Calculated properties

crystal, symmetry, case, method, remark, result, observed
Li5TaO5, No. 12, -, an optimally tuned hybrid (PBE-based), -, tuned percentage of short-range HF exchange 29.7 %; Wannier function spread (tuning orbital) 1.02 Å², -
Ca3CoMnO6 (10-11), No. 167, -, DFT-r2SCAN, -, E_surf 1.3 J/m², -
double perovskite Ca2InTaO6, -, -, "HSE06 with spin-orbit coupling where it matters, at 300 K", -, conduction-band DOS effective mass from HSE06 0.87 m_e, -
Heusler Co2TiSi, -, -, DFT-r2SCAN, -, heat of formation -0.7 eV atom⁻¹, "formation enthalpy = -245.6 kJ/mol (powder, 298 K, high-temperature direct synthesis calorimetry)"
LaAsTe, No. 62, -, DFT-HSE06, -, calculated bandgap 0.4 eV, -
Ca2ScO3, Immm, -, DFT-r2SCAN, -, mean atomic volume 13 Å3/atom, -
Sr5Al10Si14O48, P1, (011) surface, DFT-r2SCAN, may be polar, E_surf 1.5 J/m², -
Nb3N, No. 62, -, DFT (LDA), -, total magnetic moment per atom 0.0 μB/atom, -
Co7Ni2, No. 162, -, DFT-PBEsol, -, bulk modulus B 242 GPa, -
VMnCoGa, F-43m, -, DFT-r2SCAN, -, total magnetic moment per atom 0.0 μB/atom, "VMnCoGa (alloy, Fm-3m): saturation moment per atom = 0.0925 μB (5 K, magnetization)"
ZnPdPt2O6, Cmmm, -, TASK, -, "calculated Eg,dir^TASK − Eg,fund^TASK 0.02 eV", -
Co3Ni, No. 194, -, DFT-r2SCAN, -, total magnetic moment per atom 1.5 μB/atom, -